DFT results

With r2SCAN+rVV10, we obtain for BaCuBi (P6₃/mmc, hexagonal) a theoretical density of 7.50 g/cm³, an E_hull (compound itself excluded from the hull) of 62 meV atom⁻¹, an E_coh per atom of 3.64 eV/atom and a density of states at the Fermi level of 0.04 per eV per atom.

With VASP (PBEsol with hybrid band edges), we obtain for sodium-doped SnS with a dopant concentration of 10^19.65 cm⁻³, annealed at 250 °C after growth at 250 °C, an anion share of 1 and a hydrogen partial pressure of 10^−2 bar (remark: hydrogen from H2 or its compound with the anion, whichever gives it the lower chemical potential; in holes, at the solubility limit) a log₁₀(doping limit/cm⁻³) of 19.51.

With r2SCAN, we obtain for MgPoO₃ (R3̄, rhombohedral) a theoretical density of 7.26 g/cm³, an E_hull (compound itself excluded from the hull) of 101 meV atom⁻¹ and an E_coh per atom of 4.23 eV/atom.

With r2SCAN+U+rVV10, we obtain for FeOCl (Pmmn) a volume of 16.4 Å3/atom. As measured, it has a volume of 16.47 Å³/atom (diffraction).